When the (110) ZnBe2O3 surface (Cmc21, No. 36) is calculated with DFT-r2SCAN, the surface energy γ is 1.4 J/m². When delafossite CuAlO2 (R-3m) (temperature: 600, bands: hse06, doping: 21) is calculated with Boltzmann transport at a constant relaxation time (r²SCAN's bands fitted to HSE06's, with spin-orbit coupling), the CRTA Seebeck coefficient α at a p-type doping level of 10²¹ cm⁻³ and 600 K is 267 μV/K, the hole conductivity effective mass at p = 10²¹ cm⁻³ and 600 K is 2.12 m_e, the complexity factor Nv*K* for p-type doping of 10²¹ carriers/cm³ at 600 K is 7.9, the power factor S²σ at optimal hole doping at 600 K for a relaxation time of 10 fs is 94.8 μW/(cm K²), the (S²σ)_max for hole doping along the highest-PF axis (CRTA, τ = 10 fs, T = 600 K) is 130.2 μW/(cm K²) and the p-type power factor anisotropy at 600 K (best-axis peak over worst-axis value at the same doping) is 5.3. When cadmium diphosphide (CdP2) (I4122, No. 98) is calculated with r²SCANh, the theoretical band gap Eg is 1.5 eV. In experiments on CdP2 (P43212), the band gap is 2.02 eV (single crystal, 293 K). We ran DFT-PBEsol on HfPt3Cu2Be12 (Imm2, No. 44) and found that its net magnetic moment μ is 0.0 μB per atom. We ran DFT-r2SCAN on CdZnGeSiAs4 (I-4, No. 82) and found that its bulk modulus B is 68 GPa. When La2Bi2Ti2O3 (I4/mmm) is calculated with DFT-r2SCAN, the metric chroma (C*) is 2, the CIELAB lightness is 68, the color coordinate a* is 1, the b* color value (+ yellow, − blue) is 2, the solar absorptance of a flat surface is 61 % and the daylight transmittance at a film thickness of 10 nm is 36 %. We ran AMSET without the carriers' screening of phonons (r²SCAN's bands fitted to HSE06's, with spin-orbit coupling) on Cs2Cu7Nb3Te12 (Imm2, No. 44) (temperature: 300, bands: hse06, carriers: electrons, doping: 19) and found that its AMSET-calculated electron mobility μe at 300 K is 8 cm²/Vs, its μe (AMSET, 300 K, second-best axis) is 8 cm²/Vs, its relative contribution of polar optical phonons to electron scattering in the pure crystal at 300 K is 98 %, its polar optical phonon scattering rate of electrons in the pure crystal at 300 K is 126.6 per ps, its electron mobility at n = 10¹⁹ cm⁻³ and 300 K (AMSET) is 7 cm²/Vs and its AMSET n-type conductivity at 300 K for n = 10¹⁹ cm⁻³ is 10 S/cm. We ran DFT-r2SCAN on TiTeO4 (Pna21) and found that its net magnetic moment μ is 0.0 μB per atom. When the (101) Rb2As3 surface (Fddd, No. 70) is calculated with DFT-r2SCAN, the ionization potential (IP) is 3.0 eV. When antimony thiophosphate (SbPS4) (C2, No. 5) is calculated with r²SCAN+rVV10, the cell volume per atom is 24 Å³/atom. When SbPS4 (P-1) is measured, the volume is 25.58 Å³/atom (293 K, diffraction). When AgIr2Te4 (P-3m1, No. 164) is calculated with Meep, on r²SCAN+rVV10, the wire-grid PER at 365 nm is 23.0 dB and the wire-grid polarizer transmittance at 365 nm is 65 %. We ran DFT-HSE06 on CdBeTe2 (I-42d, No. 122) and found that its theoretical smallest direct gap is 2.73 eV. When KNaCu6S4 (Cm, No. 8) is calculated with r²SCAN+rVV10, the ρ is 4.72 g/cm3, the decomposition energy ΔEd (compound minus competing phases) is 32 meV/atom and the crystal binding energy relative to isolated atoms is 3.79 eV per atom. When lanthanum nitride (LaN) (I4mm, No. 107) is calculated with DFT-r2SCAN, the cell volume per atom is 19 Å³/atom. Experiment gives LaN (Fm-3m) a volume of 18.62 Å³/atom (diffraction). When ZrV2 (I41/amd, No. 141) is calculated with DFT-r2SCAN, the formation energy is 0.0 eV per atom. We ran DFT-HSE06 on Ba3SrO4 (Pm-3m, No. 221) and found that its formation energy is -2.6 eV per atom.